DFT results

Compound  Symmetry  System  Theory  Remark  Result  lab value
CaZn3O4  Pm  -  GGA-PBE  -  atomic volume 14 Å³/atom  -
ordered IrGe0.5Si0.5  P21/m  -  GGA-PBE  -  calculated bandgap 0.0 eV  -
lead zirconate titanate 50/50  I4mm  -1.6% biaxial strain in the (001) plane  GGA-PBEsol  doubtful  m_e* 0.84 m_0  -
Zr4Ru2N  Fd-3m  -  LAK  -  calculated bandgap 0.0 eV  -
AlB2-type yttrium disilicide  -  -  rSCAN  -  density of electronic states g(E) within roughly 0.2 eV on either side of the Fermi level 0.576 states/eV per atom  -
CoC2N2S2  -  sheet  HSE  -  net magnetic moment μ 0.1 μB/atom  -
PbSrSb4O12  P-31m  -  HSE06@PBE  -  calculated bandgap 3.7 eV  -
Ni2In3  P-3m1  -  SCAN  -  atomic volume 17 Å³/atom  volume 17.65 Å³/atom (diffraction)
In2Ag4Cl5Br  P3m1  -  GGA-PBE  -  m_e* 0.40 m_0  -
Pb6SSe2Te3  C2/m  -  GGA-PBEsol  -  atomic volume 30 Å³/atom  -
hexagonal close-packed metallic lithium  -  +3.6% shear strain between [11-20] and [1-100]  MEAM (force field)  -  strain energy 0.375 meV atom⁻¹; shear stress 0.157 GPa  -
As2CoNiO6  P4mm  -  GGA-PBE  -  density of electronic states g(E) within roughly 0.2 eV on either side of the Fermi level 0.406 states/eV per atom; near-E_F spin polarization -41.75 %; highest spin magnetic moment among all atomic sites 0.718 μB  -
PbSnNb2O6  P4/mmm  -  GGA-PBEsol  -  atomic volume 13 Å³/atom  -
NbPtNi2Si4  Pm  -  PET-OMat-S (machine-learned potential)  -  E_f -0.4 eV per atom  -
Mn2FeTe3  R32  -2.25% biaxial strain in the (0001) plane  GGA-PBE  -  lattice parameter a 7.097 Å; cell parameter along the c axis 17.11 Å; mass density 7.324 g/cc; average nearest-neighbor distance 2.697 Å; shortest bond length from Fe to its first coordination sphere 2.643 Å; maximum first-shell Fe–neighbour separation r_max 3.261 Å  -
Zn2SnGeO6  R3  +0.75% biaxial strain in the (0001) plane  HSE06@PBE  doubtful: the step to a band edge, which was taken from another method's bands, may not hold here  calculated bandgap 2.8 eV  -
Pb3SnI8  P3m1  -  rev-vdW-DF2  -  calculated bandgap 1.9 eV  -
GaB5P6  P31m  -  GGA-PBEsol  -  harmonic average of the effective mass of holes over crystal directions 0.339 m_0  -
Cr2PtSe2Te4  P3m1  -  r²SCAN  -  calculated bandgap 0.0 eV  -
ordered Hf0.2Zr0.8N  Immm  -  GGA-PBEsol  -  E_f -2.0 eV per atom  -
hexagonal indium mononitride  -  -  r²SCAN  doubtful: the gap is so narrow that the bands may be crossed or inverted  calculated bandgap 0.1 eV  band gap 0.7 eV (300 K, direct)
CuAl2-type chromium diantimonide  -  spins alternating (100) planes  GGA-PBE  -  net magnetic moment μ 0.0 μB/atom  CrSb2 (I4/mcm): saturation moment per atom 0.4 μB (saturation moment)
ScYAl2N4  P2/m  -3% biaxial strain in the (010) plane  GGA-PBEsol  -  strain energy 29.57 meV atom⁻¹; avg. in-plane stress (+ = tension) -15.40 GPa  -
indium monoantimonide  P4/mmm  at 1 GPa  GGA-PBEsol  -  lattice parameter a 3.040 Å; cell parameter along the c axis 5.961 Å; mass density 7.131 g/cc; average nearest-neighbor distance 2.981 Å; shortest bond length from In to its first coordination sphere 2.981 Å; maximum first-shell In–neighbour separation r_max 3.040 Å  InSb (cubic -43m, F-43m) at ambient pressure: density 5770 kg/m³, or 5.77 g/cm³